Calculated properties

formula  symmetry  method  rigidity modulus [GPa]  Young's modulus of elasticity [GPa]  Poisson coefficient  calculated density [g cm⁻³]  bulk modulus [GPa]  universal anisotropy  experiment
Ag4GaLa5  No. 123  r2SCAN  17.4  47.1  0.36  7.20  54.3  0.96  -
YNiGa5  P4/mmm  r2SCAN  47.0  120  0.28  6.85  89.2  0.37  -
Hf3MnRh2  No. 123  r2SCAN  70.2  187  0.33  13.2  186  0.18  -
Tm2AlSi2  Immm  r2SCAN  66.0  162  0.23  7.20  97.8  0.33  -
HfNbMnFe  P4mm  r2SCAN  90.6  234  0.29  10.7  186  0.63  -
Mo3NbTa2  No. 123  r2SCAN  79.3  214  0.35  12.3  237  0.62  -
Pb3AlF9·H2O  P-1  r2SCAN  22.5  59.6  0.32  6.73  54.6  0.88  -
Cs3AsO4 (cesium orthoarsenate)  No. 62  r2SCAN  12.6  33.3  0.32  4.74  30.5  0.17  -
MgAl2O4 (magnesium aluminum oxide)  No. 156  r2SCAN  111  281  0.26  3.59  199  0.85  MgAl2O4 (Fd-3m): shear modulus = 107.8 GPa (293 K, resonant sphere technique), Young's modulus = 273 GPa (ceramic), bulk modulus = 197.4 GPa (293 K, resonant sphere technique); MgAl2O4 (spinel, Fd-3m): Poisson's ratio = 0.26 (polycrystal), density = 3.6 g/cm³ (296 K)
CdMgSe2  No. 156  r2SCAN+rVV10  15.1  41.3  0.37  4.49  52.0  0.18  -
Al2Au8La  No. 2  r2SCAN  28.0  77.7  0.39  14.2  113  0.68  -
Ca3MgO4  No. 123  r2SCAN  86.7  210  0.21  3.37  122  0.00  -
Ag2In3RhY3  No. 189  r2SCAN  34.1  90.4  0.32  7.63  84.9  0.99  -
chalcopyrite CuGaSe2  I-42d  r2SCAN  32.3  83.9  0.30  5.54  69.8  0.78  density = 5.56 g/cm³ (chalcopyrite), bulk modulus = 71 GPa (chalcopyrite)
Ba4Lu6O13  No. 45  r2SCAN  56.4  144  0.28  7.88  107  0.04  -
Cu2AuSiSe4  I-42m  r2SCAN  21.4  58.5  0.37  6.39  72.4  1.3  -
C10H8N2O4Zn  P-1  r2SCAN+rVV10  7.4  19.2  0.29  1.98  15.1  5.3  -
Ni8RhSe8  No. 225  r2SCAN  41.1  109  0.33  6.91  106  0.02  -
AlO3V  No. 1  r2SCAN+U  90.6  230  0.27  4.07  167  0.19  -
Co3Sn7  No. 229  r2SCAN  47.5  124  0.30  8.69  104  0.36  -
Al2Cu4NiZn  No. 123  r2SCAN  46.7  127  0.36  7.40  150  6.1  -
AlBaFO4Sr2  No. 140  r2SCAN  61.3  152  0.24  5.26  99.0  0.06  -
BaIn6Sn  No. 123  r2SCAN  12.6  34.1  0.36  6.48  40.1  3.0  -
CoGaLa3  No. 12  r2SCAN  15.1  40.3  0.33  6.70  39.4  0.99  -
Co4Cu3O12Y  No. 204  r2SCAN+U  137  348  0.27  6.59  249  0.10  -
CeZnGa  P63/mmc  r2SCAN  50.3  119  0.18  6.88  59.1  0.79  -
Te4W3  No. 148  r2SCAN+rVV10  18.2  48.0  0.32  9.81  43.9  7.7  -
NiPdTi  No. 12  r2SCAN  58.3  158  0.36  8.62  181  0.88  -
LiPrGe2  Pnma  r2SCAN  45.1  108  0.20  5.79  57.4  0.65  -
BaInO4Y  No. 14  r2SCAN  53.9  142  0.31  6.26  125  0.32  -
PdSe3U  No. 62  r2SCAN  27.8  73.4  0.32  8.52  65.6  0.61  -
Al2CNZr4  No. 164  r2SCAN  98.1  238  0.22  5.47  139  0.10  -